Calculated properties

According to r2SCAN meta-GGA, Ac2RuZn (Fm-3m, cubic) has a mean atomic volume of 26.9 Å³/atom.

According to vdW-DF3-opt2, AgH3Li4 (I4mm, tetragonal) has a mean atomic volume of 10.2 Å³/atom.

According to r2SCAN meta-GGA, C2TiV (R-3m, rhombohedral) has a mean atomic volume of 9.5 Å³/atom.

According to r2SCAN meta-GGA, LaRu2AlGe (I4mm) has a mean atomic volume of 18.9 Å³/atom.

Experimentally, NTa (P6/mmm) has a volume of 11.28 Å³/atom (diffraction). According to r2SCAN+rVV10, delta-NTa has a mean atomic volume of 10.6 Å³/atom.

According to r2SCAN meta-GGA, C2CrTb (Pnma, orthorhombic) has a mean atomic volume of 12.1 Å³/atom.

At the r2SCAN+rVV10 level, CdP2Si (Pna2_1, orthorhombic) shows a mean atomic volume of 21.1 Å³/atom.

According to r2SCAN meta-GGA, CuGaGe (F-43m, cubic) has a mean atomic volume of 16.3 Å³/atom.

According to r2SCAN meta-GGA, Li2PtSi (P6_3/mmc, hexagonal) has a mean atomic volume of 15.6 Å³/atom.

According to r2SCAN meta-GGA, B4Rh6Ti (P-6m2, hexagonal) has a mean atomic volume of 11.2 Å³/atom.

At the r2SCAN+rVV10 level, AlF6Ga (R-3, rhombohedral) shows a mean atomic volume of 10.7 Å³/atom.

At the vdW-DF-cx level, TaNbS (P4/nmm) shows a mean atomic volume of 16.5 Å³/atom.

At the r2SCAN meta-GGA level, LuPtRhSn (F-43m, cubic) shows a mean atomic volume of 18.0 Å³/atom.

At the DFT (PBEsol) level, Ag4S6SeTe (Cm, monoclinic) shows a mean atomic volume of 20.5 Å³/atom.

At the r2SCAN meta-GGA level, HNa5Pb (C2/m, monoclinic) shows a mean atomic volume of 25.6 Å³/atom.

At the r2SCAN meta-GGA level, HoGa3(BO3)4 (R32) shows a mean atomic volume of 9.5 Å³/atom.

At the r2SCAN+rVV10 level, NaO8S2Sc (R3, rhombohedral) shows a mean atomic volume of 15.2 Å³/atom.

At the r2SCAN meta-GGA level, BrCLa2 (P-3m1, trigonal) shows a mean atomic volume of 25.0 Å³/atom.

In the lab, F4NaSc (P31) shows a volume of 12.50 Å³/atom (293 K, diffraction). According to DFT (PBEsol), F4NaSc (P4/nbm, tetragonal) has a mean atomic volume of 12.1 Å³/atom.

At the r2SCAN meta-GGA level, Ca2HfO4 (Pbam) shows a mean atomic volume of 13.1 Å³/atom.

When NbO2 (I41/a) is measured, the volume is 11.69 Å³/atom (diffraction). At the r2SCAN meta-GGA level, alpha-NbO2 (I4_1/a, tetragonal) shows a mean atomic volume of 11.8 Å³/atom.

According to r2SCAN+U, Li3CrO2F2 (R-3m) has a mean atomic volume of 8.4 Å³/atom.

At the r2SCAN meta-GGA level, Cl6ScTl3 (Fm-3m, cubic) shows a mean atomic volume of 32.5 Å³/atom.

At the r2SCAN meta-GGA level, InSe (C2/m, monoclinic) shows a mean atomic volume of 28.5 Å³/atom.